{"compound": "Heusler Co₂MnGa", "system": "[110] axis strained uniaxially by +1.6%", "method": "DFT-LDA", "magnetization M [μ_B/atom]": 1.02, "measured": "unstrained Co2MnGa (L21 full Heusler (Cu2MnAl type), Fm-3m): saturation moment per atom 1.012 μB (magnetometry)"}
{"compound": "AlCoIrNi", "space_group": "Pmmm", "method": "WC", "magnetization M [μ_B/atom]": 0.35}
{"compound": "Mn₂Fe₂Ni", "space_group": "I4mm", "method": "DFT-LDA", "magnetization M [μ_B/atom]": 2.55}
{"compound": "1T-VSe₂", "method": "rVV10", "magnetization M [μ_B/atom]": 0.26}